First-principles data

In experiments on C15H10O2 (P-1) at ambient pressure, the volume is 9.78 Å³/atom (296 K, diffraction). With HSE06+D3(BJ), we obtain for C$_{15}$H$_{10}$O$_2$ (P$\bar{1}$) (under 0.5 GPa) (remark: doubtful: the cell isn't fully relaxed) an atomic volume of 9.0 Å3/atom.
With r²SCAN, we obtain for AlGa$_3$O$_6$ (aluminum gallium oxide) (R3) ((0001)-plane biaxial strain: +1%) a reciprocal of the direction-averaged inverse hole effective mass of 1.552 mₑ, a total energy per atom referenced to zero strain of 2.903 meV/atom and an average in-plane stress (tensile positive) of 5.119 GPa.